DFT results

Zn(NO3)2·2H2O (P21/c) by r2SCAN+rVV10 -> m_dh* 3.4 m₀, valence band effective density of states N_v at 300 K 1.6e+20 cm⁻³, valence-band separation E_v1 − E_v2 0.19 eV
Ni6SbTe2 (I4mm) by r²SCAN -> Ni 3d partial density of states at the Fermi level per eV per Ni atom 0.67, Sb 5s partial density of states at the Fermi level per eV per Sb atom 0.031, Sb 5p partial density of states at the Fermi level per eV per Sb atom 0.35, Te 5s partial density of states at the Fermi level per eV per Te atom 0.025, Te 5p partial density of states at the Fermi level per eV per Te atom 0.41
CaSiN2 (P21/c) by r2SCAN+SOC -> valence-band spin-splitting energy 0.00 meV, linear-in-k valence-band spin-splitting parameter 0.00 eV Å, spin splitting of the conduction band 0.00 meV, spin-splitting coefficient α_CB 0.00 eV Å
Ca3Ni7B2 (R-3m) by r²SCAN -> average volume per atom 13.2 Å^3/atom; vs experiment: volume 13.71 Å³/atom (diffraction)
AgVBr6 (R-3) by HSE06 -> calculated bandgap 0.85 eV
Y2ScAs2 (P4/mbm) by r²SCAN -> magnetic moment 0.15 μ_B/atom
Ta4Nb5Rh (P4/mmm) by r²SCAN -> distance between the nearest niobium and rhodium atoms 2.79 angstrom, distance between the nearest tantalum and niobium atoms 2.83 angstrom
Cs2PdI2Br4 (I4/mmm) by r²SCAN -> E_g (r2SCAN, no SOC) 0.65 eV
AgSnTeSe4 (Imma) by r2SCAN+rVV10 -> unscreened plasma frequency 2.41 eV, root mean square (RMS) electron velocity on the Fermi surface 4.04 ×10⁵ m/s, product of resistivity and mean free path 36.0 ×10⁻¹⁶ Ω m², minimum plasma energy ħω_p 1.76 eV, largest intraband plasma frequency 3.22 eV, ρλ product along the best axis 20.1 ×10⁻¹⁶ Ω m²
Ba2Zn3In (Fmmm) by r²SCAN -> Bader partial charge averaged over Ba sites 1.21 e, Bader partial charge averaged over Zn sites -0.52 e, Bader partial charge averaged over In sites -0.86 e
C24H20Mn3N10O10 (P-1) by r2SCAN+rVV10 -> valence band effective density of states N_v at 300 K 6.9e+20 cm⁻³, VB1–VB2 splitting in the spin channel of the VBM 0.00 eV, energy offset to the valence-band maximum of the other spin channel 0.12 eV
Ba2Pt3RhO12 (R-3m) by r²SCAN -> maximum ρλ over the transport axes 46.7 ×10⁻¹⁶ Ω m², spin polarization of the current -100 %
FrPaBr6 (R-3m) by r2SCAN+rVV10 -> Bader partial charge averaged over Fr sites 0.91 e, Bader partial charge averaged over Pa sites 2.43 e, Bader partial charge averaged over Br sites -0.56 e
Y4Ni3Al16 (P4/mmm) by r²SCAN -> absorption cross section per particle volume (C_abs/V) for a small sphere immersed in water, 400 to 700 nm 11 μm²/μm³, absorption cross section per particle volume (C_abs/V) for a small sphere immersed in water, 700 to 1350 nm 4.4 μm²/μm³
NbNiCu (P-6m2) by r²SCAN -> maximum ρλ over the transport axes 7.95 ×10⁻¹⁶ Ω m²
LaRhPO (P4/nmm) by r²SCAN -> mass per unit volume 6.86 g/cc
CuNiSe3 (C2/m) by r²SCAN -> Bader partial charge averaged over Cu sites 0.43 e, Bader partial charge averaged over Ni sites 0.50 e, Bader partial charge averaged over Se sites -0.31 e
Mg4IrPdIn2 (P-6m2) by r²SCAN -> position of the reflectivity dip 720 nm, dip reflectivity R_dip 56 %
Y6MnSn2S14 (P3) by r²SCAN -> mean Bader basin volume V_Bader of Y 14.7 Å3, mean Bader basin volume V_Bader of Mn 11.0 Å3, mean Bader basin volume V_Bader of Sn 16.2 Å3, mean Bader basin volume V_Bader of S 26.8 Å3
Ca2Rh3O8 (C2/m) by r²SCAN -> elastic constant C44 52.8 GPa, elastic constant C55 52.3 GPa, elastic constant C66 25.8 GPa, elastic constant C15 -4.9 GPa, elastic constant C25 -0.4 GPa, elastic constant C35 -7.8 GPa
Sr2NiIr2 (Immm) by r²SCAN -> occupation n_3d per Ni atom 8.9, nickel 3d band centre (filled states only, Fermi level at zero) -1.40 eV, occupation n_5d per Ir atom 8.3, iridium 5d band centre (filled states only, Fermi level at zero) -2.83 eV
Na3CeU2N6 (C2/m) by r²SCAN -> magnetic moment 0.00 μ_B/atom
KCeSeS (R3m) by r2SCAN+rVV10 -> formation energy relative to the convex hull 45 meV/atom, cohesive energy of the solid 4.80 eV atom⁻¹, mass per unit volume 4.03 g/cc
NaPrW2O8 (C2/m) by r²SCAN -> distance between the nearest tungsten and oxygen atoms 1.77 angstrom, distance between the nearest sodium and oxygen atoms 2.33 angstrom, distance between the nearest praseodymium and oxygen atoms 2.41 angstrom